{"compound": "cubic CsPbBr3", "space_group": "Pm-3m", "observed": "a = 5.874 Å (cubic perovskite); CsPbBr3 (orthorhombic, Pnma): density = 4.87 g/cm³ (300 K)", "method": "GGA-PBEsol", "lattice parameter along the a axis [Å]": 5.867, "theoretical density [g cm⁻³]": 4.768, "mean distance to the closest neighbouring atom [Å]": 3.176, "mean Pb–neighbor distance (6 nearest neighbors) [Å]": 2.933}
{"compound": "SnPt2Se6", "space_group": "C2/m", "system": "sheet, 1 layer", "method": "PET-OMAD-S (machine-learned potential)", "remark": "doubtful: it includes the strain energy of another functional's geometry", "ΔH_f [eV atom⁻¹]": -0.38}
{"compound": "(100)-oriented TlGaSe2 surface", "space_group": "I4/mcm", "system": "15.6 Å film", "method": "GGA-PBEsol", "remark": "doubtful: it includes the strain energy of another functional's geometry", "surface energy γ [J m-2]": 0.25}
{"compound": "(100)-oriented Li2GeO3 surface", "space_group": "Cmc2_1", "system": "14.4 Å film", "observed": "bulk Li2GeO3 (Cmc21): optical gap = 6.0 eV", "method": "HSE06@PBE", "calculated E_g [eV]": 5.56}
{"compound": "CsNa2BO3", "system": "thin film exposing the (100) face, about 9 Å thick", "method": "r²SCAN", "ionisation energy [eV]": 4.19}
{"compound": "ordered Sn0.2Si0.8C", "space_group": "I-4m2", "system": "V_C^0 center (site 1 of 3), 50-atom cell, from the pure elements", "method": "GGA-PBE", "defect formation energy [eV]": 4.45}
{"compound": "Cd2HgZn2Se3S2", "space_group": "Cm", "method": "PET-OMAD-S (machine-learned potential)", "bulk modulus B_0 [GPa]": 59}
{"compound": "(100)-oriented HfNiSi2 surface", "space_group": "Pmn2_1", "system": "3.8 Å film", "method": "vdW-DF", "remark": "doubtful: it includes the strain energy of another functional's geometry", "surface energy γ [J m-2]": 1.27}